Q: What does DFT (PBE) give for Mg3CdO4 in Pm-3m (-0.5% biaxial strain in the (111) plane)?
A: The energy relative to the unstrained structure is 0.589 meV/atom and the mean biaxial stress (tension positive) is -1.562 GPa.

Task: estimate the LAK result for Cu2SnWO6 in R-3.
Answer: formation energy from the elements -1.65 eV atom⁻¹

Q: What does PBE+D4 give for InGaAl2N4 in Cm (uniaxial [001] strain of +3%)?
A: The energy relative to the unstrained structure is 8.589 meV/atom and the applied uniaxial stress (σ > 0 for tension) is 7.591 GPa.

Task: estimate the optB88-vdW result for 1T-TaSe2 in P-3m1 (+1% biaxial strain in the (0001) plane).
Answer: lowest optical phonon frequency at Γ (imaginary shown as negative) 127.0 cm^-1

Q: What does r2SCAN meta-GGA give for Ba2ZrNbO6 in P4/mmm?
A: The formation energy from the elements is -3.39 eV atom⁻¹.

Q: What does HSE06@PBE give for a two-dimensional (2D) nanosheet of Bi2Sb4Te9 (in-plane strain: +1%, biaxial)?
A: The conduction band minimum below the vacuum level is 4.39 eV.

As measured, unstrained ZnSnO3 (R3c) has a band gap of 3.4 eV.
Q: What does r2SCAN meta-GGA give for LiNbO3-type ZnSnO3 (uniaxial [11-20] strain of +2%)?
A: The calculated min. direct gap is 1.754 eV.

Task: estimate the DFT (PBE) result for HoCo3Si7 in R-3c.
Answer: formation energy from the elements -0.54 eV atom⁻¹

Task: estimate the PET-OMat-S (machine-learned potential) result for CoNiCuIn in F-43m.
Answer: elastic constant C11 124.9 GPa, elastic constant C12 137.7 GPa and elastic constant C44 62.08 GPa

When unstrained NiPS3 (monoclinic layered honeycomb, C2/m) is measured, the ordered moment is 1.05 μB (for Ni, quoted from earlier experiment).
Q: What does optB88-vdW give for NiPS3 in C2/m (+1.8% shear strain between [010] and [001])?
A: The maximum local spin moment is 1.056 μB.

Task: estimate the DFT (PBE) result for MoPtNi in Imm2 (uniaxial [001] strain of +1%).
Answer: D(E) averaged from about 0.2 eV below to about 0.2 eV above E_F 0.676 states/eV per atom and mean Fermi velocity ⟨v_F⟩ 4.192 10⁵ m/s

Q: What does DFT-LDA give for B27-TiB?
A: The d_max from B to its first coordination shell is 1.786 Å.

Q: What does MACE-MPA-0+D3(BJ) (machine-learned potential) give for W2S3Se in Pmc2_1?
A: The formation energy from the elements is -0.85 eV atom⁻¹.

Experiment gives WMoS4 (alloy, P63/mmc) a band gap of 1.4 eV (photoluminescence at ambient conditions).
Task: estimate the DFT (PBEsol) result for WMoS4 in P-6m2.
Answer: calculated energy gap 0.89 eV

Task: estimate the MACE-MPA-0 (machine-learned potential) result for CoRuNi2Ge4 in Pm (remark: without LO-TO splitting).
Answer: highest optical phonon frequency at Γ 258 cm^-1

Task: estimate the PBE+D3(BJ) result for HfSSe in P3m1 (-1.5% uniaxial strain along [0001]).
Answer: lowest optical phonon frequency at Γ (imaginary shown as negative) 110.3 cm^-1

Task: estimate the HSE06 hybrid DFT result for WMoSi4 in P2 (biaxial ε_∥ = +3%, (001) plane).
Answer: calculated min. direct gap 0.834 eV

Task: estimate the PET-OMAD-S (machine-learned potential) result for CaMg14Nb in P-6m2.
Answer: V/N 22.5 Å^3/atom

Task: estimate the PET-MAD-S 1.6 (machine-learned potential) result for TaReSi in Ima2 (biaxial ε_∥ = +1%, (100) plane).
Answer: V/N 14.9 Å^3/atom

In experiments on unstrained TiO2 (anatase, I41/amd), the hole mass is 0.8 m_e (298 K).
Task: estimate the PBE+U result for TiO2 in P3121 (-0.5% uniaxial strain along [11-20]) (remark: doubtful).
Answer: harmonic mean of the directional hole effective masses 1.727 m0

Q: What does DFT (PBEsol) give for Sn4GeSi3 in R3m (biaxial ε_∥ = -0.5%, (0001) plane)?
A: The D(E) averaged from about 0.2 eV below to about 0.2 eV above E_F is 0.230 states/eV per atom, the energy relative to the unstrained structure is 0.353 meV/atom and the mean biaxial stress (tension positive) is -0.451 GPa.

Q: What does DFT (PBEsol) give for a two-dimensional (2D) nanosheet of CdCl2 (in-plane strain: +0.8%, biaxial)?
A: The conduction band minimum below the vacuum level is 3.99 eV.

Q: What does DFT (PBE) give for MgNiCr4O8 in F-43m (+3.6% biaxial strain in (111), no Poisson relaxation)?
A: The magnetic moment is 0.95 Bohr magnetons per atom.

Q: What does DFT (PBE) give for RhCu2Al6 in C2/m (uniaxial [100] strain of -1%)?
A: The calculated energy gap is 0.00 eV.